Calculated properties

orthorhombic Al4CoNiRu2 (No. 65)
functional: PET-OMat-S (machine-learned potential)
enthalpy of formation: -0.65 eV/atom

orthorhombic CoGeNiSi (No. 25)
functional: PET-OMat-S (machine-learned potential)
remark: doubtful: it relaxed to a cell whose proportions differ from the given one's by over 8%
enthalpy of formation: -0.27 eV/atom

Mg4SnGeO4Se4 (Cm)
functional: SevenNet-l3i5 (machine-learned potential)
enthalpy of formation: -1.40 eV/atom

WMo2Ge4Si2 (C2/m)
functional: PBE
remark: doubtful: it includes the strain energy of another functional's geometry
enthalpy of formation: -0.17 eV/atom

Al2CS (R3m)
functional: PBE
enthalpy of formation: -0.47 eV/atom

orthorhombic CaO6SnSrTi (No. 47)
functional: PBEsol
enthalpy of formation: -2.74 eV/atom

TaFeP (Pnma)
functional: LDA
enthalpy of formation: -1.04 eV/atom

cubic Al4Ni3Ru (No. 229)
functional: PET-OMat-S (machine-learned potential)
enthalpy of formation: -0.68 eV/atom

GaAl5As5P (Pmm2)
functional: LDA
enthalpy of formation: -0.49 eV/atom

InGaSeTe (R3m)
functional: r²SCAN+D3(BJ)
remark: doubtful: it includes the strain energy of another functional's geometry
enthalpy of formation: -0.47 eV/atom

rock-salt indium nitride (No. 225)
functional: PBE
enthalpy of formation: 0.31 eV/atom
measured: InN (P63mc): formation enthalpy -4.2 kcal/mol (298 K)

orthorhombic tridymite (silica) (No. 20)
functional: PBE
enthalpy of formation: -2.81 eV/atom
measured: SiO2 (α quartz, P3121): formation enthalpy -911 kJ/mol, or -3.15 eV/atom (298.15 K)

Ni2Cu3Al5 (P4/mmm)
functional: SevenNet-0 (machine-learned potential)
remark: doubtful: it relaxed to a cell whose proportions differ from the given one's by over 8%
enthalpy of formation: -0.41 eV/atom

YCo2Ni2B (C222)
functional: SevenNet-l3i5 (machine-learned potential)
enthalpy of formation: -0.40 eV/atom

vulcanite CuTe (Pmmn)
functional: rVV10
enthalpy of formation: -0.01 eV/atom
measured: formation enthalpy -23.19 kJ/mol (powder, 298 K, high-speed emf)

orthorhombic ZnSnN2 (zinc tin nitride) (No. 29)
functional: PET-MAD-S 1.6 (machine-learned potential)
enthalpy of formation: -0.06 eV/atom

cubic sodium bismuthide
functional: PET-MAD-S 1.6 (machine-learned potential)
enthalpy of formation: -0.49 eV/atom
measured: Na3Bi (P63/mmc): formation enthalpy -0.46 eV/atom (powder, experimental enthalpy quoted from thermochemical tables)

tetragonal O6Sr2TiZr (No. 87)
functional: PBE
remark: doubtful: it includes the strain energy of another functional's geometry
enthalpy of formation: -3.20 eV/atom

monoclinic S5Te3TiVW2 (No. 8)
functional: PBE+D3(BJ)
enthalpy of formation: -0.72 eV/atom

Na6SO5 (P3)
functional: r2SCAN
enthalpy of formation: -1.16 eV/atom

rosiaite-type lead metaantimonate
functional: TPSS
remark: doubtful: it includes the strain energy of another functional's geometry
enthalpy of formation: -1.50 eV/atom

hexagonal AgAu2Sn (No. 187)
functional: PET-OMat-S (machine-learned potential)
enthalpy of formation: -0.06 eV/atom

CrPS4 (chromium thiophosphate), 2D sheet
functional: SevenNet-0 (machine-learned potential)
enthalpy of formation: -0.46 eV/atom

rhombohedral YAlO3 (yttrium orthoaluminate) (No. 155)
functional: PBE
enthalpy of formation: -3.11 eV/atom
measured: YAlO3 (perovskite, Pnma): formation enthalpy -1813.4 kJ/mol (298 K)